DFT results

compound & symmetry & system & method & remark & result & observed \\
\hline
TiO2 & P3221 & - & GGA-PBE & - & lattice constant a 5.756 Å; lattice constant c 6.324 Å; density 2.192 g/cm³; mean distance to the nearest neighbour 1.822 Å & TiO2 (rutile, P42/mnm): density = 4.25 g/cm³ (synthetic) \\
Al1 As6 Ga6 Sb1 & Cm & - & GGA-PBE & - & computed smallest direct gap 0.410 eV & - \\
Hf2 N3 Ti1 & Immm & +1.5% biaxial strain in the (010) plane & PET-MAD-S 1.6 (machine-learned potential) & - & volume 11 Å³/atom & - \\
Hf2 Se6 Sn1 & P-3m1 & - & PBE+D3(BJ) & - & computed smallest direct gap 0.966 eV & - \\
Ca1 O6 Ti2 Zn1 & P4/mmm & - & MACE-MPA-0 (machine-learned potential) & - & formation energy -2.6 eV/atom & - \\
Nb4AsP3 & C2 & - & SevenNet-0 (machine-learned potential) & - & bulk modulus 166 GPa & - \\
Si3CGe2 & P3m1 & +2.25% biaxial strain in the (0001) plane, other dimensions held & GGA-PBEsol & - & energy relative to the unstrained cell 10.08 meV/atom; mean in-plane stress, positive in tension 4.209 GPa & - \\
CdZnSnO4 & Imma & +1.6% biaxial strain in the (010) plane, other dimensions held & GGA-PBEsol & doubtful & energy relative to the unstrained cell 5.370 meV/atom & - \\
Co1 Mn3 Ni8 & P4/mmm & - & SevenNet-l3i5 (machine-learned potential) & - & shear modulus (Hill average) 73.87 GPa; Young's modulus (Hill average) 194.5 GPa; elastic constant C11 227.8 GPa; elastic constant C12 140.7 GPa; elastic constant C13 153.5 GPa; elastic constant C33 241.0 GPa & - \\
Ge1 Si5 & Imm2 & at 6 GPa & GGA-PBEsol & - & volume 19 Å³/atom & - \\
F1 P1 Sn1 & P3m1 & - & PBE+D3(BJ) & - & density 4.609 g/cm³; mean distance to the nearest neighbour 2.514 Å; lattice constant a 3.838 Å; lattice constant c 4.765 Å; mean distance from the P site to its 3 nearest neighbours 2.493 Å & - \\
Al1 As2 Ga2 Sb1 & Imm2 & -0.75% uniaxial strain along [100] & DFT-LDA & - & energy relative to the unstrained cell 0.480 meV/atom; uniaxial stress, positive in tension -0.803 GPa & - \\
K1 Mg1 P1 & P4/nmm & - & PW91 & - & shear modulus (Hill average) 20.87 GPa; Young's modulus (Hill average) 51.16 GPa; elastic constant C11 76.17 GPa; elastic constant C12 10.58 GPa; elastic constant C13 17.17 GPa & - \\
Zr2CN & R-3m & -1.5% uniaxial strain along [11-20] & GGA-PBEsol & - & density of states within about 0.2 eV of the Fermi level 0.252 states/eV per atom; mean Fermi velocity 8.199 10⁵ m/s; energy relative to the unstrained cell 3.829 meV/atom; uniaxial stress, positive in tension -6.587 GPa & - \\
Ge1 N4 Si2 & Cc & -0.5% uniaxial strain along [010] & GGA-PBE & - & volume 10 Å³/atom & - \\
Ba1 Hf2 O6 Sr1 & Imm2 & at 20 GPa & GGA-PBEsol & - & hole mass (harmonic mean over directions) 0.737 m_e & - \\
Cu1 Ni1 Rh1 & I4mm & - & SCAN & - & volume 12 Å³/atom & - \\
Co1 Ni1 O2 & P2/m & - & DFT-LDA & - & shortest distance from Co to its first shell of neighbours 2.040 Å; longest distance from Co to its first shell of neighbours 2.049 Å & - \\
C7Sn & Cm & - & GGA-PBEsol & - & formation energy 0.7 eV/atom & - \\
thortveitite-type In2Ge2O7 & C2/m & at 10 GPa & GW (G0W0 from PBE) & - & computed smallest direct gap 3.937 eV & In2Ge2O7 (C2/m) at ambient pressure: band gap = 4.43 eV \\
In3AlP4 & R3m & +1% biaxial strain in the (0001) plane & GGA-PBEsol & doubtful & static dielectric constant 13 & - \\
B1 ZrN & - & at 2.5 GPa & GGA-PBEsol & - & volume 12 Å³/atom & ZrN (Fm-3m) at ambient pressure: volume = 11.99 Å³/atom (diffraction) \\
SnGeP2 & R3m & - & HSE06@PBE & - & computed band gap 0.8 eV & - \\
HfTiN & Cmmm & - & r2SCAN meta-GGA & - & density of states within about 0.2 eV of the Fermi level 0.432 states/eV per atom & - \\